DFT results

Q: What does hybrid DFT (HSE06) give for a Cd dopant on an In site (CdIn) in In1 N4 Sc1 Y2 (Pmm2, orthorhombic) (1/4 substitution) (remark: doubtful: the k-mesh, or the interpolation on it, may be too coarse)?
A: The calculated largest energy gap near the Fermi level is 1.594 eV, the total spin magnetic moment of the cell is 0.000 Bohr magnetons and the largest single-site spin moment (m<sub>max</sub>) is 0.000 Bohr magnetons.

Q: What does HISS give for Pt substituting for In in In2Si2O7 (Fd-3m) (1 in 8)?
A: The calculated largest energy gap near the Fermi level is 3.509 eV, the calculated energy of the lowest unoccupied state relative to the highest occupied state is 3.509 eV, the total spin magnetic moment of the cell is 1 Bohr magnetons and the largest single-site spin moment (m<sub>max</sub>) is 0.593 Bohr magnetons.

Q: What does hybrid DFT (HSE06) give for a S dopant on an O site (S<sub>O</sub>) (site 4 of 4) in Cs2 O13 V5 (I4mm, tetragonal) (1/26 substitution)?
A: The calculated largest energy gap near the Fermi level is 2.385 eV, the calculated energy of the lowest unoccupied state relative to the highest occupied state is 2.385 eV, the total spin magnetic moment of the cell is 2 Bohr magnetons and the largest single-site spin moment (m<sub>max</sub>) is 0.717 Bohr magnetons.

Q: What does hybrid DFT (HSE06) give for a H dopant on an O site (H<sub>O</sub>) (site 1 of 4) in La1 O4 V1 (P2<sub>1</sub>/c, monoclinic) (1/16 substitution)?
A: The calculated largest energy gap near the Fermi level is 2.862 eV, the calculated energy of the lowest unoccupied state relative to the highest occupied state is 2.862 eV, the total spin magnetic moment of the cell is 1 Bohr magnetons and the largest single-site spin moment (m<sub>max</sub>) is 0.725 Bohr magnetons.
In the lab, La1 O4 V1 (P21/c) shows an optical gap of 3.4 eV (roughly, from a Tauc plot that assumes an indirect gap, at room temperature, by diffuse reflectance, on a polycrystal).

Task: estimate the hybrid DFT (HSE06) result for Ba substituting for Cs (next to 6 H) in Cs3H2Br (P-3m1) (1 in 12) (remark: doubtful: the k-mesh, or the interpolation on it, may be too coarse).
Answer: calculated largest energy gap near the Fermi level 3.166 eV

Task: estimate the M06-SX result for a neutral O-site vacancy (VO) in At1 Co1 O6 Pb1 (P312, trigonal) (cell size N<sub>atoms</sub> = 27) (remark: doubtful).
Answer: calculated largest energy gap near the Fermi level 1.311 eV

Q: What does hybrid DFT (HSE06) give for a 2D form of H1 I2 La1?
A: The calculated largest energy gap near the Fermi level is 4.236 eV and the calculated energy of the lowest unoccupied state relative to the highest occupied state is 4.236 eV.

Q: What does hybrid DFT (HSE06) give for In substituting for Cd (site 2 of 5) in Cd5ZnS5Te (Cm) (6.67% In)?
A: The calculated largest energy gap near the Fermi level is 1.185 eV and the calculated energy of the lowest unoccupied state relative to the highest occupied state is 0.000 eV.

Task: estimate the evGW@r2SCAN result for Cd3 Se2 Te2 Zn1 (Pm, monoclinic).
Answer: calculated largest energy gap near the Fermi level 1.415 eV and calculated energy of the lowest unoccupied state relative to the highest occupied state 1.415 eV

Q: What does RS-DDH give for a Pt dopant on a Zn site (PtZn) in ilmenite-type ZnSiO<sub>3</sub> (R-3, rhombohedral) (x_Pt = 25%)?
A: The calculated largest energy gap near the Fermi level is 4.213 eV, the calculated energy of the lowest unoccupied state relative to the highest occupied state is 4.213 eV, the total spin magnetic moment of the cell is 2 Bohr magnetons and the largest single-site spin moment (m<sub>max</sub>) is 1.332 Bohr magnetons.

Task: estimate the hybrid DFT (HSE06) result for Cs1 Cu1 Se4 (P2<sub>1</sub>2<sub>1</sub>2<sub>1</sub>, orthorhombic).
Answer: calculated largest energy gap near the Fermi level 1.986 eV and calculated energy of the lowest unoccupied state relative to the highest occupied state 1.986 eV

Task: estimate the hybrid DFT (HSE06) result for a Se dopant on a S site (SeS) in Ge2 Hg1 S2 (R-3m, rhombohedral) (1/14 substitution).
Answer: calculated largest energy gap near the Fermi level 0.612 eV and calculated energy of the lowest unoccupied state relative to the highest occupied state 0.612 eV

Q: What does DD-r2SCANH give for As substituting for Se (site 1 of 2) in SrCa5Se6 (C2/m) (1 in 18)?
A: The calculated largest energy gap near the Fermi level is 1.547 eV, the calculated energy of the lowest unoccupied state relative to the highest occupied state is 1.454 eV and the total spin magnetic moment of the cell is 1 Bohr magnetons.

Task: estimate the DFT (r2SCAN) result for Cl4 Cs2 Pd1 (P4/mmm, tetragonal) (remark: doubtful: the result may have an error that comes from the set-up or the analysis).
Answer: calculated largest energy gap near the Fermi level 2.128 eV

Q: What does B3LYP give for Lu2MnSe4 (I41/amd)?
A: The calculated largest energy gap near the Fermi level is 2.042 eV, the calculated energy of the lowest unoccupied state relative to the highest occupied state is 2.042 eV and the largest single-site spin moment (m<sub>max</sub>) is 4.443 Bohr magnetons.

Task: estimate the hybrid DFT (HSE06) result for a neutral Ba-site vacancy (VBa) in Ba1 In2 O4 (Fd-3m, cubic) (cell size N<sub>atoms</sub> = 28) (remark: doubtful).
Answer: calculated largest energy gap near the Fermi level 1.470 eV
As measured, undoped Ba1 In2 O4 (monoclinic, P21/c) has a band gap of 2.8 eV (powder, diffuse reflectance).

Task: estimate the hybrid DFT (HSE06) result for a Sn dopant on a Si site (SnSi) in Cu1 O3 Si1 (Pmma, orthorhombic) (1/6 substitution) (remark: not the ground state).
Answer: calculated largest energy gap near the Fermi level 3.510 eV, calculated energy of the lowest unoccupied state relative to the highest occupied state 3.510 eV, total spin magnetic moment of the cell 6 Bohr magnetons and largest single-site spin moment (m<sub>max</sub>) 0.778 Bohr magnetons
In experiments on undoped Cu1 O3 Si1 (dehydrated dioptase, R-3), the band gap is 3.52 eV (powder, 300 K, UV-VIS reflectance).

Task: estimate the M05 result for a Br dopant on an O site (BrO) (site 1 of 4) in monoclinic Ba<sub>2</sub>TiO<sub>4</sub> (1/16 substitution).
Answer: calculated largest energy gap near the Fermi level 3.666 eV, calculated energy of the lowest unoccupied state relative to the highest occupied state 2.411 eV, total spin magnetic moment of the cell 1 Bohr magnetons and largest single-site spin moment (m<sub>max</sub>) 0.583 Bohr magnetons

Task: estimate the hybrid DFT (HSE06) result for a neutral Te-site vacancy (VTe) (site 1 of 5) in Hg6 Se1 Te5 (Pm, monoclinic) (cell size N<sub>atoms</sub> = 24).
Answer: calculated largest energy gap near the Fermi level 0.347 eV and calculated energy of the lowest unoccupied state relative to the highest occupied state 0.347 eV

Q: What does r2SCAN+D3(BJ)-ATM give for a Sn dopant on a Ga site (SnGa) (site 2 of 2) in Ga2 In3 N8 Sc3 (P2/m, monoclinic) (1/4 substitution)?
A: The calculated largest energy gap near the Fermi level is 1.293 eV and the calculated energy of the lowest unoccupied state relative to the highest occupied state is 0.000 eV.

Q: What does HISS+SOC give for Al2 Ga5 Sb7 (Cm, monoclinic)?
A: The calculated largest energy gap near the Fermi level is 1.066 eV and the calculated energy of the lowest unoccupied state relative to the highest occupied state is 1.066 eV.

Task: estimate the evGW0@r2SCAN result for rutile SnO<sub>2</sub>.
Answer: calculated largest energy gap near the Fermi level 3.243 eV and calculated energy of the lowest unoccupied state relative to the highest occupied state 3.243 eV
In experiments on it, the band gap is 3.6 eV (300 K, optical).

Task: estimate the GW (G₀W₀@r2SCAN) result for a Na dopant on a Cu site (NaCu) (site 2 of 2) in Cu2 S4 Sn1 Zn1 (I-4, tetragonal) (1/8 substitution).
Answer: calculated largest energy gap near the Fermi level 0.702 eV and calculated energy of the lowest unoccupied state relative to the highest occupied state 0.702 eV

Q: What does hybrid DFT (HSE06) give for Na10 O1 Pd5 S9 (Cm, monoclinic) (two solute atoms near each other)?
A: The calculated largest energy gap near the Fermi level is 2.122 eV and the calculated energy of the lowest unoccupied state relative to the highest occupied state is 2.122 eV.

Task: estimate the vdW-DF-cx result for a Rh dopant on an Os site (RhOs) in H6 Li4 Os1 (R-3c, rhombohedral) (1/4 substitution).
Answer: calculated largest energy gap near the Fermi level 2.081 eV and calculated energy of the lowest unoccupied state relative to the highest occupied state 0.000 eV

Q: What does hybrid DFT (HSE06) give for an As dopant on a Ge site (AsGe) in Ge1 O8 Zr3 (I-42m, tetragonal) (1/4 substitution)?
A: The calculated largest energy gap near the Fermi level is 3.121 eV, the calculated energy of the lowest unoccupied state relative to the highest occupied state is 1.155 eV, the total spin magnetic moment of the cell is 1 Bohr magnetons and the largest single-site spin moment (m<sub>max</sub>) is 0.175 Bohr magnetons.

Q: What does hybrid DFT (HSE06) give for a neutral P-site vacancy (VP) (site 4 of 4) in Ga1 In7 P8 (Fmm2, orthorhombic) (cell size N<sub>atoms</sub> = 32)?
A: The calculated largest energy gap near the Fermi level is 0.811 eV and the calculated energy of the lowest unoccupied state relative to the highest occupied state is 0.000 eV.

Task: estimate the DFT (LDA) result for a neutral In-site vacancy (VIn) in I3 In1 Sn1 (R-3, rhombohedral) (cell size N<sub>atoms</sub> = 30) (remark: doubtful: it relaxed to a cell whose proportions differ from the given one's by over 8%).
Answer: calculated largest energy gap near the Fermi level 1.583 eV and calculated energy of the lowest unoccupied state relative to the highest occupied state 0.000 eV

Q: What does hybrid DFT (HSE06) give for a Fe dopant on an Ag site (FeAg) in Ag1 Ga1 Te2 (I-42d, tetragonal) (1/8 substitution)?
A: The calculated largest energy gap near the Fermi level is 0.823 eV, the calculated energy of the lowest unoccupied state relative to the highest occupied state is 0.823 eV, the total spin magnetic moment of the cell is 3 Bohr magnetons and the largest single-site spin moment (m<sub>max</sub>) is 2.886 Bohr magnetons.
In experiments on undoped Ag1 Ga1 Te2 (chalcopyrite, I-42d), the band gap is 1.32 eV (300 K).

Task: estimate the hybrid DFT (HSE06) result for a neutral O vacancy in K4OBr2 (I4/mmm) (35-atom cell).
Answer: calculated largest energy gap near the Fermi level 1.575 eV

Q: What does BEEF-vdW give for a Te dopant on an In site (Te<sub>In</sub>) (site 1 of 2) in InVO<sub>4</sub>-I (x_Te = 25%) (remark: doubtful)?
A: The calculated largest energy gap near the Fermi level is 1.381 eV.

Task: estimate the hybrid DFT (HSE06) result for neutral Se on the Al site (SeAl) in Ag1 Al1 Se2 (R-3m, rhombohedral) (cell size N<sub>atoms</sub> = 28).
Answer: calculated largest energy gap near the Fermi level 1.290 eV and calculated energy of the lowest unoccupied state relative to the highest occupied state 0.000 eV
Experiment gives undoped Ag1 Al1 Se2 (I-42d) a band gap of 2.55 eV.